Simulation summary

| Formula | Space group | System | Method | Calculated band gap [eV] | experimental value |
|---|---|---|---|---|---|
| perovskite barium tin oxide | - | +0.5% uniaxial strain parallel to [111] | PBE+SOC | 0.8 | unstrained BaSnO3 (perovskite, Pm-3m): band gap 3.1 eV |
| cubic barium titanium oxide | - | biaxially strained by -3% in the (111) plane | GW (G0W0 from PBE) | 3.0 | unstrained BaTiO3 (Pm-3m): band gap 3.41 eV (thermal gap from high-temperature equilibrium conductivity (above 600 C), conductivity minimum vs PO2) |
| Sr2ZrRuO6 | C2/m | -1.6% uniaxial strain along [001] | PBE | 0.0 | - |
| SbIn3O6 | R3, #146 | - | PBEsol | 1.3 | - |
| tungsten gallium carbide W3GaC | Pm-3m, #221 | - | PBE | 0.0 | - |
| Ag3PS4 (silver tetrathiophosphate) | Pmn2_1, #31 | - | HSE06 | 2.3 | band gap 2.43 eV (powder, diffuse reflectance) |
| W2MoSi6 | C2/m | +1.2% uniaxial strain along [001] | PBE | 0.0 | - |
| brookite TiO2 | Pbca | - | PBE | 2.3 | band gap 3.2 eV (brookite) |